Calculated properties

r²SCAN gives FeB-type hafnium monosilicide [Pnma, no. 62] a cell volume per atom of 17 Å^3/atom. Experiment gives it a volume of 16.97 Å³/atom (diffraction). HSE06 + spin-orbit coupling predicts that conduction electrons in Ba$_{5}$SeS$_{4}$ [Immm, no. 71] has a S (300 K, doping 1e+18 cm⁻³) of -498 μV/K, a S (300 K, doping 1e+19 cm⁻³) of -302 μV/K, a S (300 K, doping 1e+20 cm⁻³) of -125 μV/K and a S (300 K, doping 1e+21 cm⁻³) of -33 μV/K. PBEsol + spin-orbit coupling gives V$_{4}$AuGaC$_{2}$ [P$\bar{6}$m2, no. 187] an unscreened plasma frequency of 3.3 eV, a Fermi velocity v$_{F}$ (rms) of 0.34 ×10⁶ m/s, a logarithmic average phonon frequency ω$_{log}$ of 29 meV, a coupling-weighted RMS phonon energy of 40 meV, a λ⟨ω²⟩ of 340 meV² and a λ-weighted median phonon energy of 33 meV. r²SCAN gives silver metaborate [I$\bar{4}$2d, no. 122] a calculated smallest direct band-gap energy E$_{g}$,dir of 2.11 eV. r2SCAN+U gives Y2NiRuO6 [P21/c] (at 600 K) a third- to second-order force ratio F$_{3}$/F$_{2}$ in percent at classical thermal displacements of 22, a percent of heat-carrying phonon scattering due to four-phonon processes of 10 and a percentage contribution of tunneling to thermal conductivity of 20. r²SCAN gives Cu$_{2}$GaAlSe$_{2}$S$_{2}$ [C2, no. 5] an electronic contribution to the dielectric constant of 7.32, a lattice contribution to the static dielectric constant of 2.18, a real part of the refractive index of 2.71, a double refraction of 0.006, a sub-bandgap reflectance of 0.212 and an electronic polarizability of 25.9 Å³ per formula unit. r2SCAN + spin-orbit coupling gives Cu$_{2}$GeO$_{3}$ [Cc, no. 9] (remark: The undoped crystal's own electrons and holes change the coefficient by 10 μV/K or more up to 10¹⁸ per cm³ at 300 K, up to 10²⁰ at 600 K and up to 10²¹ at 900 K, and the second set's often at heavier doping and lower temperature too. Those values, of which some even have their sign reversed, hang on the gap, and on giving electrons and holes the same relaxation time. r2SCAN usually makes a gap too narrow. HSE06 gives these bands a gap of 1.53 eV) a Seebeck coefficient along the maximum-conductivity direction at zero doping and T = 300 K of -349 μV/K, a Seebeck coefficient along the maximum-conductivity direction at zero doping and T = 600 K of -223 μV/K, a Seebeck coefficient along the maximum-conductivity direction at zero doping and T = 900 K of -188 μV/K, an intrinsic thermopower along the second most conductive direction at room temperature of -588 μV/K, an intrinsic thermopower along the second most conductive direction at 600 K of -328 μV/K and an intrinsic thermopower along the second most conductive direction at 900 K of -245 μV/K. r²SCAN predicts that Ca2NBr [R-3m] (at 600 K) has a phonon thermal conductivity of 2.6 W/m·K, a k$_{L}$ (no isotope scattering) of 2.6 W/m·K, a lattice thermal conductivity at a crystallite size of 100 nm of 2.2 W/m·K, a thermal diffusivity due to phonons of 1.3 mm²/s, a C$_{V}$/V of 1.98 MJ/(m³ K) and a specific-heat-weighted anharmonic phonon linewidth in percent of frequency of 5.8. HSE06 + spin-orbit coupling gives electrons in Zn2Sn2SbAs3 [C2] a maximum S²σ/τ at room temperature for abs(S) ≥ 100 μV/K of 0.76 ×10¹⁰ W/(m K² s) and a maximum S²σ/τ at 600 K for abs(S) ≥ 100 μV/K of 13 ×10¹⁰ W/(m K² s). r2SCAN+U gives MnTi(BO$_{3}$)$_{2}$ [R$\bar{3}$, no. 148] (evaluated at temperature T = 600 K) an a-axis lattice thermal conductivity of a single 100 nm grain of 4.6 W/m·K, a lattice thermal conductivity κ$_{L}$ of an individual 100 nm crystallite along the b axis of 4.6 W/m·K and a lattice contribution to the thermal conductivity along c within one grain of size 100 nm of 2.8 W/m·K. HSE06 + spin-orbit coupling predicts that holes in Cs(NH3)NH2 [Pnma] (remark: The holes are so heavy that they may hop rather than move in bands, which the calculation assumes) has a maximum PF/τ at room temperature of 13 ×10¹⁰ W/(m K² s), a maximum PF/τ at 600 K of 16 ×10¹⁰ W/(m K² s) and a maximum PF/τ at 900 K of 15 ×10¹⁰ W/(m K² s). r²SCAN gives YZnGe [P6$_{3}$/mmc, no. 194] a resistivity at room temperature with current parallel to a of 25 uOhm cm and an electrical resistivity along the c axis at room temperature of 59 uOhm cm. r2SCAN+rVV10 gives Cd$_{2}$Sn$_{2}$SbAs$_{3}$ [C2, no. 5] (remark: may be too low, without LO-TO splitting) a phonon cutoff frequency of 227 cm^-1. r²SCAN gives V$_{4}$Co$_{5}$As$_{5}$ [I$\bar{4}$, no. 82] (evaluated at temperature T = 300 K) a 50% thermal conductivity accumulation frequency of 78 cm^-1 and a 90% thermal conductivity accumulation frequency of 164 cm^-1. r2SCAN+rVV10 predicts that scandium(III) chloride [R$\bar{3}$, no. 148] (evaluated at temperature T = 600 K) has a cutoff frequency for 50% of the phonon heat transport in 100 nm grains of 51 cm^-1 and a cutoff frequency for 90% of the phonon heat transport in 100 nm grains of 143 cm^-1. r²SCAN gives Gd$_{4}$GeO$_{8}$ [Pnma, no. 62] (evaluated at temperature T = 600 K) a median free path ℓ of the phonons that carry heat of 6.5 nm, a median phonon group velocity (heat-carrying modes) of 2.1 km/s and a median lifetime of heat-carrying phonons of 3.0 ps. r2SCAN and HSE06 gives LaCu$_{2}$O$_{4}$ [C2/c, no. 15] an ε$_{s}$ of 14. HSE06 + spin-orbit coupling predicts that holes in the valence band of BaAsS$_{3}$ [P2$_{1}$/c, no. 14] has a S (900 K, doping 1e+18 cm⁻³) of 777 μV/K, a S (900 K, doping 1e+19 cm⁻³) of 578 μV/K, a S (900 K, doping 1e+20 cm⁻³) of 380 μV/K and a S (900 K, doping 1e+21 cm⁻³) of 177 μV/K. r2SCAN and r2SCAN+rVV10 gives SrTeSe$_{2}$ [Pm, no. 6] (remark: signs depend on the cell's orientation) an electrooptic constant r$_{33}$ of 63.7 pm/V, an electrooptic constant r$_{23}$ of 40.0 pm/V, an electrooptic constant r$_{42}$ of 28.0 pm/V, an electrooptic constant r$_{53}$ of -16.8 pm/V, an electrooptic constant r$_{11}$ of 6.47 pm/V and an electrooptic constant r$_{13}$ of -5.79 pm/V. r²SCAN predicts that Pd3B [Pnma] (at 300 K) has a median free path ℓ of the phonons that carry heat of 10 nm, a median phonon group velocity (heat-carrying modes) of 2.1 km/s and a median lifetime of heat-carrying phonons of 4.5 ps. r2SCAN + spin-orbit coupling predicts that TcP$_{3}$ [Pnma, no. 62] (remark: The undoped crystal's own electrons and holes change the coefficient by 10 μV/K or more up to 10¹⁹ per cm³ at 600 K and up to 10²⁰ at 900 K, and the second set's often at heavier doping and lower temperature too. Those values, of which some even have their sign reversed, hang on the gap, and on giving electrons and holes the same relaxation time. r2SCAN usually makes a gap too narrow. HSE06 gives these bands a gap of 0.90 eV) has a Seebeck coefficient S$_{c}$ of the undoped material at room temperature of 16 μV/K, a Seebeck coefficient S$_{c}$ of the undoped material at 600 K of 31 μV/K and a Seebeck coefficient S$_{c}$ of the undoped material at 900 K of 14 μV/K. r2SCAN+rVV10 gives SrYAgSe$_{3}$ [P2$_{1}$/m, no. 11] an averaged Ag self-IFC of 67 N/m, an averaged Sr self-IFC of 62 N/m, an averaged Y self-IFC of 119 N/m and an averaged Se self-IFC of 92 N/m. r²SCAN predicts that HfAuIn [F$\bar{4}$3m, no. 216] (remark: signs depend on the cell's orientation) has a frequency-doubling coefficient d$_{14}$ of -213 pm/V. r2SCAN and r2SCAN+rVV10 gives HgCd$_{2}$S$_{3}$ [Cc, no. 9] a largest electro-optic tensor element r$_{ij}$ of 8.19 pm/V, a maximum electro-optic figure of merit n³r of 139 pm/V and a max. EO figure of merit n³r/ε$_{r}$ (ε$_{r}$ parallel to the field) of 11.1 pm/V.